compound, symmetry, system, theory, remark, result, measured
KGaGeSeS3, "P1, triclinic", -, r2SCAN+D3(BJ)-ATM, -, mean electron effective mass 0.60 m_e, -
ordered HgSi0.25Ge0.75Te, "P3m1, trigonal", -, hybrid DFT (HSE06), doubtful: it includes the strain energy of another functional's geometry, energy of mixing from HgGeTe and HgSiTe in the P3m1 structure 0.135 meV/atom, -
BaBi2ZrO6, "R-3, rhombohedral", -, DFT-PBEsol, -, volume 17.2 Å³/atom, -
ordered ScTe0.5Se1.5, "Cm, monoclinic", -, hybrid DFT (HSE06), -, density of states within about 0.4 eV of the Fermi level 0.197 states/eV per atom, -
MnCo3Ga4, "P4/mmm, tetragonal", uniaxial strain ∥ [001]: +1%, PET-OMat-S (machine-learned potential), doubtful: it relaxed to a cell whose proportions differ from the given one's by over 8%, "energy relative to the unstrained cell 0.270 meV/atom; uniaxial stress, positive in tension 0.721 GPa", -
BeHg4Se5, "I-4, tetragonal", +1% biaxial strain parallel to (001), PET-OMAD-S (machine-learned potential), -, "energy relative to the unstrained cell 0.795 meV/atom; mean in-plane stress, positive in tension 0.484 GPa", -
CsHHfF6, "P1, triclinic", -, DFT-PBEsol, -, density 4.112 g/cm³; mean distance to the nearest neighbour 1.788 Å; lattice constant c 6.455 Å; mean distance from the Cs site to its 7 nearest neighbours 3.074 Å, -
SnMgSe2, "P63mc, hexagonal", -, optB88-vdW, doubtful: it includes the strain energy of another functional's geometry, formation energy -0.82 eV/atom, -
AlGa3N2Sb2, P3m1, -, DFT-PBEsol, -, volume 17.7 Å³/atom, -
YZrP2, "P4/mmm, tetragonal", -, hybrid DFT (HSE06), -, calculated band gap 0.00 eV, -
ZrRhAg2, "I4/mmm, tetragonal", -, DFT-PBEsol, -, elastic Debye temperature 313.9 K, -
K3VS2Se2, "Cmm2, orthorhombic", -, DFT (r2SCAN), -, volume 59.2 Å³/atom, -
full-Heusler NbFe2Al, "Fm-3m, cubic", -2% biaxial strain parallel to (110), vdW-DF, -, "energy relative to the unstrained cell 14.67 meV/atom; mean in-plane stress, positive in tension -8.956 GPa", -
CuAl2-type Ta2Ni, -, -, rev-vdW-DF2, -, volume 15.5 Å³/atom, volume 15.69 Å³/atom (diffraction)
Nb8Ga, "Fmmm, orthorhombic", -, r2SCAN+D3(BJ), -, density of states within about 0.2 eV of the Fermi level 0.865 states/eV per atom, -
K2CdGeS4, "C2, monoclinic", -, hybrid DFT (HSE06), -, calculated band gap 3.39 eV, -